r2SCAN predicts that Fe₅Co₆Ga intermetallic (Immm, No. 71) has a K_0 of 203 GPa.
r2SCAN+rVV10 shifted to the HSE06 gap predicts that CeNdH2Br4 (P-6m2) has a real part of the refractive index at 589 nm with the electric field perpendicular to c of 1.94 and a real part of the refractive index for E ∥ c at 589 nm of 1.87.
r2SCAN+rVV10 predicts that rubidium ruthenium chloride (Rb₃Ru₂Cl₉) (P6₃/mmc, No. 194) has an average electron effective mass of 6.80 m_0.
r2SCAN predicts that CaCuAl (Pnma) has a λ_dip (reflectance) of 550 nm and a reflectance at the dip of 63 %.
r2SCAN predicts that SrCuS2 (Cmcm) has a V/N of 23.1 Å³/atom.
r2SCAN+rVV10 gives Y₃SBr₇ (P3m1, No. 156) a n(Y 4d) per atom summed over filled states of 1.7, a n(S 3p) per atom summed over filled states of 4.7, a normalized first moment of the occupied S 3p projected density of states about the VBM of -0.81 eV, a n(Br 4p) per atom summed over filled states of 5.4 and a normalized first moment of the occupied Br 4p projected density of states about the VBM of -1.54 eV.
r2SCAN predicts that zirconium nickel antimonide (Zr₂NiSb) (P2₁/m, No. 11) has an electronic density of states N(E_F) with SO coupling of 0.73 per eV per atom.
r2SCAN gives niobium gold carbide (Nb₃AuC₂) (P6₃/mmc, No. 194) a n(Nb 4d) per atom summed over filled states of 4.0, a niobium 4d band centre (filled states only, Fermi level at zero) of -3.74 eV, a n(Au 5d) per atom summed over filled states of 9.6, a gold 5d band centre (filled states only, Fermi level at zero) of -4.63 eV, a n(C 2p) per atom summed over filled states of 3.2 and a carbon 2p band centre (filled states only, Fermi level at zero) of -4.77 eV.
r2SCAN predicts that CaNi₂Rh₃ intermetallic (P6/mmm, No. 191) has a formation enthalpy of -0.13 eV per atom.
HSE06 predicts that cesium gallium sulfide (CsGaS₃) (P2₁/c, No. 14) has a computed E_g^dir of 3.71 eV and a computed E_g (with SOC) of 3.66 eV. In experiments on it, the optical gap is 2.78 eV (at an unstated temperature, by diffuse reflectance spectroscopy, on a powder) and the band gap is 2.78 eV (powder, optical absorption edge).
r2SCAN gives titanium tantalum phosphide (TiTaP₂) (P-3m1, No. 164) (remark: metallic, and in good metals electrons carry most of the heat) a bulk-to-shear modulus ratio of 1.74, a longitudinal wave speed c_L of 6.16 km s⁻¹, a speed of sound (transverse waves) of 3.52 km s⁻¹, a mean sound speed of 3.91 km s⁻¹, a Debye temperature θ_D of 464 K and a glass limit of κ_lat of 1.2 W/(m·K).
r2SCAN gives magnesium rhodium germanide (Mg₃Rh₄Ge) (I4/mmm, No. 139) a Bader partial charge averaged over Mg sites of 1.59 e, a Bader partial charge averaged over Rh sites of -1.26 e and a Bader partial charge averaged over Ge sites of 0.25 e.